Al1 As3 Ga2 in Cmc2_1, Cmc21 order with 44% unlike pairs by MACE-MPA-0 (machine-learned potential) → atomic volume 23.6 Å³ per atom
ordered W0.25Mo0.75STe in P-6m2 by HSE06+D3(BJ) → calculated band-gap energy 0.00 eV
Co6 Nb1 Ti5 in Cmmm, at 8 GPa by PBEsol+DMFT → calculated band-gap energy 0.00 eV
Mg2InSbO6 in R3, +2% uniaxial strain along [0001], other dimensions held by PBEsol → absorption edge at α = 10 μm⁻¹ 3.323 eV, optical reflectance for 589 nm light 14.02 %, refractive index at 589 nm 2.197, extinction coefficient k at 589 nm 0.002, refractive index at 193 nm 1.926, extinction coefficient k at 193 nm 0.740
Ca1 H1 Mg1 P1 in R-3m by PBEsol → incompressibility 53 GPa
Ca5Bi2O2 in P4/mmm, +3.6% biaxial strain in the (001) plane by HSE06 → atomic volume 25.6 Å³ per atom
SrZnO2 in R-3m, +2% biaxial strain in the (10-10) plane by PBEsol → harmonic average of the effective mass of holes over crystal directions 1.346 m₀, energy relative to the unstrained structure 6.072 meV atom⁻¹, mean biaxial stress (tension positive) 2.687 GPa
Ca3GeO in Imma, +2% uniaxial strain along [100] by HSE03 → calculated lowest direct band-gap energy E_dir 0.412 eV [measured: Ca3GeO (Imma): optical gap 0.8 eV (from a Tauc plot for a direct gap, at room temperature, by diffuse reflectance, on a pressed powder)]
Au1 Ga2 Ni1 Zn4 in P4/mmm, on the lattice of Zn4NiCuGa2 by HSE06 → N(E) within ~0.2 eV of EF 0.211 states/eV per atom
Heusler MnCo2Si in Fm-3m by TM → N(E) within ~0.2 eV of EF 0.312 states/eV per atom, average band velocity magnitude at EF 5.001 10⁵ m/s, spin polarisation near the Fermi level 99.99 %, largest on-site spin moment 2.967 Bohr magnetons [measured: ordered moment 3.57 μB (Heusler, for Mn)]
Ga2 Zr3 in P4/mbm by HSE03 → calculated band-gap energy 0.00 eV
As1 Ga5 N2 P2 in C2, Imm2 order by HSE06 → calculated band-gap energy 1.31 eV
ordered In0.8Al0.2P0.6Sb0.4 in Imm2, at 8 GPa by PBEsol → atomic volume 24.9 Å³ per atom
Au3 Cu1 La4 in Pmm2 by OFR2 (remark: doubtful: it includes the strain energy of another functional's geometry) → E_form -0.68 eV per atom
ordered SnW0.5Mo0.5S4 in P3m1, -1% uniaxial strain along [1-100] by r²SCAN+D3(BJ) (remark: doubtful: so small a gap may close between the k-points) → calculated band-gap energy 0.06 eV
Ag1 Ba2 Li1 P2 in P-6m2 by PBEsol → electron band mass 0.46 m₀
Al3 O2 S1 Y9 in P-3m1, -0.75% uniaxial strain along [0001] by PET-OMat-S (machine-learned potential) → atomic volume 22.9 Å³ per atom
C2 Si1 Ti3 in P6_3/mmc, +1% biaxial strain in the (10-10) plane by HSE06 → atomic volume 12.0 Å³ per atom [measured: unstrained C2 Si1 Ti3 (P63/mmc): volume 11.89 Å³/atom (diffraction)]
NbRuCoAl9 in R3 by PBEsol → calculated band-gap energy 0.00 eV
Ba2 Ir1 O4 in I4/mmm by MN15-L → N(E) within ~0.2 eV of EF 0.498 states/eV per atom
Co1 P1 Se1 in P2_13 by HSE06 → calculated lowest direct band-gap energy E_dir 2.092 eV
H2 Hf1 Se2 in C2/m by r²SCAN (remark: doubtful) → harmonic average of the effective mass of holes over crystal directions 0.295 m₀
Sr1 Te3 in P-42_1m by r²SCAN → electron band mass 0.37 m₀
Ni2In-type SrF2, at 3 GPa by HSE06 → calculated lowest direct band-gap energy E_dir 8.406 eV, median of the optical transition energies 17.03 eV